Simulation summary

- W3Mo4 (space group C2/m): MACE-MPA-0 (machine-learned potential) wavenumber of the lowest-lying optical phonon at the Brillouin zone centre (negative if imaginary) 96.02 cm⁻¹
- (100)-oriented Pb3SSeTe surface (space group I4mm), thickness t = 6.5 Å: DFT-HSE06 calculated lowest direct band-gap energy E_dir 1.206 eV
- InGa4AlP6 (space group P3m1), neutral Al-on-P antisite (site 2 of 6), 36-atom cell: DFT-PBEsol (remark: doubtful) total spin magnetic moment of the cell 0.250 μB, maximum atom-resolved spin moment 0.020 μB
- TaSiC2 (space group R3m), Si_Ta[0], simulation box of 28 atoms: DFT-PBE (remark: doubtful: the average over energy may be far from the value at the Fermi level itself, and can even change the other way) electronic density of states near the Fermi level (within about 0.4 eV) 0.329 states/eV per atom
- PdTeSe (space group P3m1), H_i[0], simulation box of 27 atoms: DFT-PBEsol electronic density of states near the Fermi level (within about 0.4 eV) 0.417 states/eV per atom
- tetragonal SiS2 (space group I-42d), (110) surface, 7.6 Å film: PBE0@PBE calculated lowest direct band-gap energy E_dir 4.180 eV
- BaLaCuBO5 (space group P4bm), In_Cu, 1 of 4 replaced: vdW-DF-cx (remark: doubtful: it includes the strain energy of another functional's geometry) substitution energy E_sub -0.92 eV
- CrGeTe2, thin (10-10)-oriented layer, thickness ≈ 11 Å, indices referred to the ordered cell, Se substituted for the outermost Te: DFT-PBE calculated energy gap 0.00 eV
- Ta2NbC3 (space group P-3m1), Ti substituting for Nb, 1 in 4: PET-MAD-S 1.6 (machine-learned potential) substitution energy E_sub -0.96 eV
- cubic SrF2 (space group Fm-3m), (110) surface, 8.2 Å film: DFT-PBEsol mean nearest-neighbor separation 2.414 Å, slab thickness between the outermost nuclei 6.074 Å, minimum nearest-neighbour distance 2.381 Å
- Sc2In3AlN6 (space group Pm), V_Sc[0] (site 1 of 2), simulation box of 24 atoms: DFT-r2SCAN (remark: doubtful: the moment doesn't fit the electron count, so bands are partly filled on this k-mesh) total spin magnetic moment of the cell 2.847 μB, maximum atom-resolved spin moment 0.411 μB
- (001)-oriented B20 FeSi surface, thickness t = 6.6 Å: optB86b-vdW (remark: doubtful: it includes the strain energy of another functional's geometry) surface energy γ 2.75 J m-2
- monoclinic HfO2 (space group P21/c): r²SCAN+D3(BJ) calculated largest Eg near the Fermi energy 4.582 eV, calculated E_gap (HOMO-LUMO) 4.582 eV; vs measured: band gap 6.0 eV (monoclinic, approximate)
- In2SeS (space group R3m), 2D sheet, 4 monolayers: SCAN (remark: doubtful) electron affinity 4.49 eV
- (100)-oriented InGa2Al2P5 surface (space group Imm2), thickness t = 7.8 Å: PBE+D3 (remark: doubtful: it includes the strain energy of another functional's geometry) surface energy γ 0.96 J m-2
- AlBN2, (11-20) film, about 9 Å thick ({110} on the underlying cubic axes): DFT-PBE electron affinity 2.57 eV
- (11-20)-oriented InGa2Al2As5 surface (space group R3m), thickness t = 4.1 Å: DFT-r2SCAN (remark: doubtful: it includes the strain energy of another functional's geometry) surface energy γ 0.56 J m-2
- (11-20)-oriented CdInAlO4 surface (space group R3m), thickness t = 6.7 Å: DFT-PBE valence band maximum below the vacuum level 6.05 eV
- (111)-oriented Mg3Sn surface (space group Pm-3m), thickness t = 10.3 Å: PET-OMAD-S (machine-learned potential) surface energy γ 0.56 J m-2
- LaNi2Si2 (space group Fmmm): LAK (remark: doubtful) electronic density of states near the Fermi level (within about 0.4 eV) 0.671 states/eV per atom
- (11-20)-oriented InGaP2 surface (space group P3m1), thickness t = 8.0 Å: HSE06@PBE electron affinity 3.48 eV
- (10-10)-oriented Mg3Zn2CdTe6 surface (space group P31m), thickness t = 13.4 Å: DFT-r2SCAN surface energy γ 0.30 J m-2
- zincblende CdO, Ga_Cd, 1 of 16 replaced: DFT-PBE (remark: doubtful) substitution energy E_sub -2.30 eV
- (001)-oriented CsI3 surface (space group Pnma), thickness t = 15.1 Å: HSE06@PBE calculated lowest direct band-gap energy E_dir 2.790 eV; vs measured: bulk CsI3 (Pnma): band gap 1.79 eV (single crystal)
- Ge: MACE-MPA-0 (machine-learned potential) incompressibility 73 GPa; vs measured: bulk modulus 75 GPa (4-coordinated)
- AlGaO3 (space group R3c), V_Al[0], 40-site supercell, all Δμ = 0 relative to the elemental phases: DFT-PBE (remark: doubtful) formation energy 11.70 eV
- Sb2S3 (space group Pnma), 2D sheet, thickness 1 layer: r²SCAN+D3(BJ) electron affinity 4.13 eV
- rock-salt SnSe (space group Fm-3m): DFT-PBEsol (remark: doubtful: it includes the strain energy of another functional's geometry) enthalpy of formation -0.44 eV atom⁻¹; vs measured: SnSe (Pnma): formation enthalpy -94.1 kJ/mol, or -0.488 eV/atom (298 K)
- LaB6 (space group Pm-3m), Al substituting for B, 1 in 24: DFT-PBEsol a-axis lattice constant 4.207 Å, doped-site bond distance d_avg, averaged over the 5 nearest neighbours 1.998 Å, relative change in volume per atom 5.590 %
- W2MoS3Se3 (space group Cm), sheet, 1 layer: MACE-MPA-0+D3(BJ) (machine-learned potential) enthalpy of formation -0.68 eV atom⁻¹
- Ge2Sn3 (space group C2/m), Ge_Sn[0] (next to 3 Ge and 1 Sn), 30-atom host supercell, Sn-rich regime: DFT-r2SCAN formation energy 0.15 eV
- SnO, 2D sheet: DFT (LDA) valence band maximum below the vacuum level 5.49 eV